First-principles data

RhCo (11-20) surface (R-3m, #166), 9.1 Å film by DFT-PBEsol -> DOS within ~0.2 eV of EF 1.507 states/eV per atom, spin polarisation in the vicinity of the Fermi level -23.59 %, maximum local spin moment 1.930 μ_B
tetragonal tungsten silicide (100) surface, 4.8 Å film by PET-OMat-S (machine-learned potential) -> surface energy 2.54 J m⁻²
platinum(IV) fluoride (PtF4) (Fdd2, #43), (100)-oriented surface, 7.0 Å film by DFT-PBEsol -> work function φ 8.02 eV
Ti2NbMoSi8 (C222, #21) by DFT-PBE -> average distance from Nb to its 10 nearest neighbors 2.695 Å
ordered CuTe0.5Se0.5 (11-20) surface (P-6m2, #187), 10.1 Å film by DFT-PBEsol (remark: doubtful: it includes the strain energy of another functional's geometry) -> surface energy 0.81 J m⁻²
ordered Zr0.5Ti0.5N (Cmmm, #65) by DFT-r2SCAN -> lattice parameter a 8.878 Å, lattice constant b 12.52 Å, cell parameter along the c axis 3.128 Å
LaSi2NbO8 (100) surface (I-4m2, #119), 6.9 Å film by HSEsol -> electron affinity χ 4.31 eV
ordered Zr0.5Ti0.5O2 (100) surface (Pmma, #51), 3.9 Å film by DFT-PBEsol -> theoretical Eg (direct) 3.197 eV; vs experiment: bulk Zr0.5Ti0.5O2 (alloy, Pbcn): band gap 3.65 eV (diffuse reflectance at room temperature)
Heusler TiCo2Mn (Fm-3m), (110) surface, 8.3 Å film by PW91 (remark: doubtful) -> work function φ 4.51 eV
AlInO3 (R3c) by mBJ -> me* 0.37 m0
Ta4CuPt3Al8 (Immm, #71) by PET-OMat-S (machine-learned potential) (remark: doubtful: the cell and its end members may not have kept one structure) -> formation energy referenced to the I4/mmm phases of TaCuAl2 and TaPtAl2 4.977 meV per atom
K3NaTe2O6 (P-3, #147) by DFT-PBEsol -> volume per atom 18.0 Å3/atom
In2Ga3PAs4 (100) surface (I-4m2, #119), 8.2 Å film by TPSS -> electron affinity χ 3.88 eV
B4C2TeSe, sheet by DFT-HSE06 (remark: doubtful) -> work function φ 2.94 eV
magnesium monoxide (MgO), (001) slab, about 8 Å thick, with Ni for the outermost Mg by DFT-PBE -> DOS within ~0.2 eV of EF 0.294 states/eV per atom, spin polarisation in the vicinity of the Fermi level -51.45 %, maximum local spin moment 1.359 μ_B
SiGe (Pm) by DFT-PBE -> lattice parameter a 6.858 Å, lattice constant b 3.959 Å, cell parameter along the c axis 6.859 Å, density ρ 3.810 g/cm^3, nearest-neighbor distance averaged over all atoms 2.401 Å, lattice angle β of the conventional cell 109.5 degrees
AuAg (R-3m, #166), neutral N_{i}, 32-atom cell by DFT-PBEsol (remark: doubtful) -> DOS within ~0.4 eV of EF 0.320 states/eV per atom
In2AlP2Sb (010) surface (Imm2, #44), 4.3 Å film by DFT (LDA) -> surface energy 0.62 J m⁻²
ordered MgS0.8Te0.2 (100) surface (I-4m2, #119), 8.3 Å film by r²SCAN+rVV10 (remark: doubtful: it includes the strain energy of another functional's geometry) -> surface energy 0.65 J m⁻²
Ag4Bi4Se7S (R3m) by r²SCAN+D4 -> volume per atom 24.2 Å3/atom
CaZrGa2Pb2 (Amm2), (010) surface, 6.5 Å film by PET-MAD-S 1.6 (machine-learned potential) -> surface energy 0.93 J m⁻²
zinc tin nitride (ZnSnN2) (Pca21, #29), (100)-oriented surface, 14.8 Å film by DFT-HSE06 -> theoretical bandgap 0.65 eV
ordered Sc0.5In0.5N (11-20) surface (R-3m, #166), 6.6 Å film by PET-MAD-S 1.6 (machine-learned potential) -> surface energy 2.23 J m⁻²
Ca4Mg3PbGe4 (P-43m) by SevenNet-l3i5 (machine-learned potential) -> incompressibility 44 GPa